SrWN3 (C2/m) was studied in r²SCAN, where its formation energy from the elements equals -0.80 eV per atom.
chalcopyrite AgAlSe2 was studied in r²SCAN+rVV10, where its formation energy from the elements equals -0.71 eV per atom.
YSc2Mg2 (I4/mmm) was studied in PBEsol, where its formation energy from the elements equals -0.03 eV per atom.
Within r²SCAN, wurtzite-derived MnGeN2 is found to have a formation energy from the elements of -0.40 eV per atom.
Within r²SCAN, KGdSe4 (P4/nbm) is found to have a formation energy from the elements of -1.34 eV per atom.
Te2SeO7 (Pmn21) was studied in r²SCAN, where its formation energy from the elements equals -0.89 eV per atom.
Lu2Mo4O15 (P21/c) was studied in r²SCAN, where its formation energy from the elements equals -2.58 eV per atom.
K2Ge2O5 (Cc) was studied in HSE06, where its formation energy from the elements equals -1.80 eV per atom.
ScGa(BO3)2 (R-3) was studied in HSE06, where its formation energy from the elements equals -2.70 eV per atom.
BaSi (Cmcm) (no spin) was studied in r²SCAN, where its formation energy from the elements equals -0.53 eV per atom. As measured, BaSi (Cmcm) has a formation enthalpy of -0.519 eV per atom (give or take 0.03, by Knudsen effusion).
Ni8Rh15ZrO32 (P1) was studied in r²SCAN+U, where its formation energy from the elements equals -1.13 eV per atom.
Zr2InN MAX phase was studied in PBEsol, where its formation energy from the elements equals -1.22 eV per atom.
Within r²SCAN+U, Cu7InCr8O32 (P-1) is found to have a formation energy from the elements of -1.41 eV per atom.
NiV15Si8O56 (R3) was studied in HSEsol, where its formation energy from the elements equals -2.42 eV per atom.
RbNaO (P4/nmm) was studied in r²SCAN+rVV10, where its formation energy from the elements equals -1.27 eV per atom.
Hf2GaC (P63/mmc) was studied in r²SCAN, where its formation energy from the elements equals -0.85 eV per atom.
Within r²SCAN+rVV10, CsZnPO4 (Pna21) is found to have a formation energy from the elements of -2.35 eV per atom.
GdHg5 (Cmmm) was studied in r²SCAN, where its formation energy from the elements equals -0.27 eV per atom.
Sr8Fe8O23 (I4/mmm) was studied in r²SCAN+U, where its formation energy from the elements equals -2.28 eV per atom.
Within r²SCAN, Fe4CoGe2 (R-3m) is found to have a formation energy from the elements of -0.01 eV per atom.
Within HSE06, ZnMnSi2O6 (C2/c) is found to have a formation energy from the elements of -2.46 eV per atom.
Zn7Be8PdS16 (P1) was studied in r²SCAN, where its formation energy from the elements equals -0.97 eV per atom.
Within HSEsol, Cu8Mg4Ge4NTe15 (Cm) is found to have a formation energy from the elements of -0.31 eV per atom.
Within r²SCANh, Ge23SiO48 (C2) is found to have a formation energy from the elements of -1.83 eV per atom.